Calculated properties

Formula & Symmetry & Case & Method & Remark & Computed min. direct gap [eV] & expt. \\
\hline
MgCdGa2Al2O8 & Imm2, no. 44 & uniaxial [100] strain of -1% & DFT (PBEsol) & - & 2.768 & - \\
NaCuH2S2 & Pccm & - & r2SCAN meta-GGA & - & 2.070 & - \\
KLi2AuO2 & I4mm, no. 107 & uniaxial [110] strain of +1.5% & DFT (PBEsol) & - & 3.080 & - \\
Pb2TiSnO6 & P4/mmm, no. 123 & - & PW91 & - & 1.840 & - \\
AlSiGeTaO8 & I-4m2 & - & HSE06 hybrid DFT & - & 5.893 & - \\
fluorite-type SiO2 & Fm-3m, no. 225 & - & HSE06@PBE & - & 3.598 & SiO2 (P42/mnm): optical gap = 8.75 eV (single crystal, 290 K, optical absorption threshold) \\
InGa2AlP4 & Pm, no. 6 & - & HSE06@PBE & - & 1.974 & - \\
cubic perovskite CaHfO3 & Pm-3m, no. 221 & 6 GPa & DFT (PBEsol) & - & 3.929 & - \\
GaAlO3 & Cm, no. 8 & +2% biaxial strain parallel to (001) & DFT (PBEsol) & - & 2.987 & GaAlO3 (alloy, R-3c): band gap = 6.45 eV (film, XPS energy-loss onset) \\
Ba3B2As4 & P2_12_12_1, no. 19 & 6 GPa & HSE06@PBE & - & 1.216 & - \\
InGaAlSb3 & P3m1, no. 156 & [11-20] axis strained by +3.6%, remaining dimensions unchanged & r2SCAN meta-GGA & doubtful: the gap is so narrow that the bands may be crossed or inverted & 0.117 & - \\
ordered MoSe0.5Te1.5 & P3m1, no. 156 & - & HSE06@PBE & - & 1.369 & - \\
LiCdPO4 & I-4, no. 82 & +0.8% biaxial strain parallel to (110) & DFT (PBE) & - & 3.675 & - \\
3R-GaSe & - & +1.5% biaxial (0001) strain at constant perpendicular cell length & PBEsol0 & - & 1.693 & unstrained GaSe (R3m): band gap = 2.0 eV \\
cubic BaTiO3 & - & - & HSEsol & - & 3.252 & band gap = 3.41 eV (thermal gap from high-temperature equilibrium conductivity (above 600 C), conductivity minimum vs PO2) \\
CdF2 & Pnma & on the lattice of CaF2 & DFT (PBE) & - & 2.817 & unstrained CdF2 (Fm-3m): smallest direct gap = 8.4 eV \\
K2SnCl6 & P2_1/c, no. 14 & - & r2SCAN meta-GGA & - & 3.412 & - \\
Se5Te & C2, no. 5 & +1.5% biaxial strain parallel to (010) & PBE+D3(BJ) & - & 0.276 & - \\
Nb2O5 & Pbam, no. 55 & - & HSE06 hybrid DFT & - & 3.921 & Nb2O5 (orthorhombic, Pbam): band gap = 3.5 eV \\
ordered Ga0.125Al0.875As & P-4m2, no. 115 & - & DFT (PBEsol) & - & 1.332 & - \\
S & P3_121, no. 152 & - & HSE06@PBE & - & 3.681 & - \\
Sc2YInO6 & R3, no. 146 & - & DFT (PBEsol) & - & 3.648 & - \\
Sr2InNbO6 & P4/mmm & - & DFT-LDA & - & 1.717 & - \\
Mg3Se2S & Cmc2_1, no. 36 & +0.5% biaxial strain parallel to (010) & DFT (PBEsol) & - & 2.731 & - \\
Zn4GeSiO8 & I-4, no. 82 & - & HSE03 & - & 3.917 & - \\
BePTe3 & - & 2D slab & r²SCAN+D4 & - & 0.552 & - \\
WTe2 & - & sheet, -0.8% uniaxial strain in its plane, at right angles to a shortest lattice vector & HSE06@PBE & doubtful: the step to a band edge, which was taken from another method's bands, may not hold here & 1.839 & - \\
vacancy-ordered double perovskite Cs2PtCl6 & - & -0.75% biaxial strain parallel to (001) & HSE06@PBE & - & 3.371 & unstrained Cs2PtCl6 (Fm-3m): optical gap = 2.16 eV (powder) \\
HfZrTi2O8 & C222, no. 21 & - & HSE03 & - & 3.464 & - \\
KSnSb & P6_3mc, no. 186 & - & HSE06 hybrid DFT & - & 0.757 & - \\
Mo2Se2STe & - & 2D slab & rSCAN & - & 1.516 & - \\
Sn2PtS6 & P-3m1, no. 164 & - & HSE06@PBE & - & 2.183 & - \\